Benchmark for pyrochlore Cd2Os2O7

Debye temperature
- calculated, r2SCAN: 463 K
- lab: 463 K (pyrochlore, single crystal, calorimetric, heat-pulse calorimetry)
- lab: 354 K (polycrystal, calorimetric, T^3 term of heat capacity)

Band gap
- calculated, HSE06: 1.56 eV
- calculated, PBEsol: 0.00 eV
- calculated, r2SCAN: 0.36 eV
- calculated, LDA: 0.00 eV
- calculated, PBE: 0.00 eV
- calculated, WC: 0.00 eV
- lab: 0.08 eV (pyrochlore, resistivity)

Highest zone-center phonon (calculated without LO-TO splitting)
- calculated, r2SCAN: 803 cm⁻¹
- lab: 774.3 cm⁻¹ (cubic pyrochlore, single crystal, 15 K, Raman scattering)
- lab: 774 cm⁻¹ (roughly, at 15 K, by Raman scattering, on a single crystal)